PET-OMat-S (machine-learned potential) gives Pt2Ni2GeSi3 in P4mm, tetragonal (+1% (001) biaxial strain) a cell volume per atom of 14.0 Å³/atom. GGA-PBE gives NbSi3C4 in P3m1, trigonal a cell volume per atom of 11.4 Å³/atom. SevenNet-l3i5 (machine-learned potential) gives AgCu5Al2 in Amm2, orthorhombic a cell volume per atom of 13.3 Å³/atom. LDA gives Sb2S3 in R-3m a cell volume per atom of 22.7 Å³/atom. When Sb2S3 (Pnma) is measured, the volume is 24.36 Å³/atom (diffraction). GGA-PBE predicts that CrTiVN3 in P3m1, trigonal (remark: doubtful) has a cell volume per atom of 8.9 Å³/atom. BLYP predicts that rhombohedral NaNbO3 in R3c, rhombohedral has a cell volume per atom of 12.8 Å³/atom. Experiment gives NaNbO3 (R3c) a volume of 11.93 Å³/atom (84 K, diffraction). GGA-PBEsol gives thortveitite-type Mg2As2O7 in C2/m, monoclinic (-2% (001) biaxial strain) a cell volume per atom of 11.8 Å³/atom. When unstrained Mg2As2O7 (C2/m) is measured, the volume is 11.77 Å³/atom (diffraction). GGA-PBE predicts that Hf3ZrN4 in Cmmm, orthorhombic has a cell volume per atom of 11.8 Å³/atom. GGA-PBE predicts that lonsdaleite (C) in P63/mmc (-2% biaxial strain in the (0001) plane) has a cell volume per atom of 5.5 Å³/atom. When unstrained C (P63/mmc) is measured, the volume is 5.56 Å³/atom (diffraction). PET-OMat-S (machine-learned potential) gives Zr2GeSiS2 in P-4m2 (+0.8% biaxial strain in the (001) plane) a cell volume per atom of 17.7 Å³/atom. rev-vdW-DF2 predicts that InSe in I4/mcm (-3% uniaxial strain along [001]) has a cell volume per atom of 27.9 Å³/atom. PET-OMAD-S (machine-learned potential) predicts that Ge5STe4 in Cm, monoclinic (+2.4% (001) biaxial strain) has a cell volume per atom of 25.6 Å³/atom.